First-principles data

β-cobalt aluminide, constrained to the CoFe lattice by PBEsol → elastic modulus C12 150.1 GPa, elastic modulus C44 165.3 GPa, largest atomic spin magnetic moment 0.000 Bohr magnetons
orthorhombic tungsten ditelluride by PBE+D3(BJ) → density of states within about 0.4 eV of the Fermi energy 0.292 states/eV per atom
MnNbSi [P-62m, no. 189], (0001) biaxial strain, ε = +3% by PBEsol → density of states within about 0.2 eV of the Fermi energy 0.872 states/eV per atom, spin polarization P close to the Fermi level 60.82 %, largest atomic spin magnetic moment 0.683 Bohr magnetons, strain energy per atom 19.05 meV per atom, average in-plane normal stress (+ tensile, − compressive) 6.920 GPa
SnPb2ZnO5 [P3m1, no. 156], (0001) biaxial strain, ε = +1.6% by rev-vdW-DF2 → out-of-plane strain normal to (0001) -1.960 %
Sb2Se2Te, two-dimensional (2D) nanosheet by MACE-MPA-0 (machine-learned potential) (remark: without LO-TO splitting) → highest phonon wavenumber at q = 0 (without LO–TO splitting) 197 1/cm
CsAgF3 [I4/mcm] by PBE → average volume per atom 19.0 Å^3/atom; vs measured: volume = 17.94 Å³/atom (diffraction)
Al2SeS [Pmn2_1, no. 31] by PBEsol+SOC (remark: doubtful) → CBM effective mass 1.10 mₑ
In4TeSe2S, two-dimensional (2D) nanosheet by r2SCAN → CBM effective mass 0.24 mₑ
AlScY2N4 [R-3m, no. 166], under biaxial strain of +1.5% in the (10-10) plane, other dimensions fixed by PBE → strain energy per atom 7.285 meV per atom, average in-plane normal stress (+ tensile, − compressive) 6.090 GPa
CrTi2CN2 [P-3m1, no. 164] by PBE → average volume per atom 9.5 Å^3/atom
NbSn2ScO6 [Amm2, no. 38] by PBE → CBM effective mass 0.42 mₑ
Se5S [P1, no. 1], uniaxially strained by +2% along [001] by r2SCAN+D3(BJ) → CBM effective mass 0.28 mₑ
1T-SnSSe by MACE-MPA-0+D3(BJ) (machine-learned potential) → isotropic shear modulus μ (Hill approximation) 19.48 GPa, Hill-averaged Young's modulus 48.65 GPa, elastic modulus C11 109.6 GPa, elastic modulus C12 37.77 GPa, elastic modulus C13 8.33 GPa, elastic modulus C33 30.36 GPa
In3GaP4 [R3m], -0.8% biaxial strain in the (0001) plane by CHGNet 0.3.0+D3(BJ) (machine-learned potential) → average volume per atom 23.5 Å^3/atom
alpha-potassium bifluoride, uniaxial strain ∥ [110]: +1.5%, transverse dimensions constant by MACE-MPA-0+D3(BJ) (machine-learned potential) → strain energy per atom 0.632 meV per atom, uniaxial stress (tension positive) 0.968 GPa
TiZrBa2O6 [P4mm, no. 99], under biaxial strain of +3% in the (001) plane, other dimensions fixed by rigid-ion Morse (force field) (remark: doubtful) → strain energy per atom 28.09 meV per atom, average in-plane normal stress (+ tensile, − compressive) 9.999 GPa
ScAgF4 [R-3m, no. 166] by LDA (VWN) (remark: doubtful) → directionally averaged hole effective mass (harmonic mean) 4.499 mₑ
CuAu-ordered silver indium selenide, under biaxial strain of +3% in the (110) plane, other dimensions fixed by PBEsol → ⟨dNN⟩ 2.658 Å, shortest Se–X distance (X in the first shell) 2.658 Å, maximum first-shell bond length around selenium 2.659 Å
NaInO2 [R-3m] by MACE-MPA-0+D3(BJ) (machine-learned potential) → average volume per atom 15.5 Å^3/atom
ZnInAlO4 [Imma], -4.5% uniaxial strain along [010] by r2SCAN → a-axis lattice constant 5.926 Å, cell length b 5.845 Å, unit-cell parameter c 8.764 Å, calculated density 5.933 g/cm3, ⟨dNN⟩ 1.965 Å, shortest O–X distance (X in the first shell) 1.911 Å
magnesium germanium nitride (MgGeN2) [P3m1, no. 156] by r2SCAN+D3(BJ) → CBM effective mass 0.17 mₑ
Pb4SnS5 [Immm] by PET-OMAD-S (machine-learned potential) → bulk modulus K 53 GPa
nickel disilicide (NiSi2) [Fm-3m, no. 225] by r2SCAN → density of states within about 0.2 eV of the Fermi energy 0.280 states/eV per atom, Fermi-surface average of vF 7.408 10⁵ m/s
NiPdTi2Si4 [Pm, no. 6], uniaxially strained by +1.2% along [001] by PBE → density of states within about 0.2 eV of the Fermi energy 0.466 states/eV per atom
GaIn3Te4 [P3m1, no. 156], (0001) biaxial strain, ε = -1% by r2SCAN+D3(BJ) → directionally averaged hole effective mass (harmonic mean) 0.214 mₑ, strain energy per atom 1.678 meV per atom, average in-plane normal stress (+ tensile, − compressive) -0.752 GPa
lead tin fluoride (PbSnF4) [C222_1, no. 20], under biaxial strain of +2% in the (010) plane, other dimensions fixed by HSE06@PBE → calculated lowest direct band-gap energy E_dir 4.221 eV; vs measured: unstrained PbSnF4 (fluorite, Fm-3m): band gap = 3.5 eV (quenched to room temperature)
ZnNa4Te2Cl2 [I4/mmm, no. 139] by r2SCAN+SOC → density of states within about 0.2 eV of the Fermi energy 0.159 states/eV per atom
wurtzite beryllium telluride, (0001) biaxial strain, ε = -2.25% by vdW-DF-C09 → average volume per atom 21.4 Å^3/atom
SnCuNi2 [Pmm2, no. 25], constrained to the Ag2CuSn lattice by PBEsol → density of states within about 0.2 eV of the Fermi energy 0.935 states/eV per atom
novgorodovaite (CaCH2O3Cl) by r2SCAN → average volume per atom 11.7 Å^3/atom; vs measured: volume = 11.88 Å³/atom (diffraction)
MgS [P63mc], +2.4% biaxial strain in the (0001) plane by PBE+D3 → average volume per atom 23.6 Å^3/atom; vs measured: unstrained MgS (Fm-3m): volume = 17.61 Å³/atom (diffraction)
In2AgNaS4 [C2/m, no. 12] by LDA → CBM effective mass 0.14 mₑ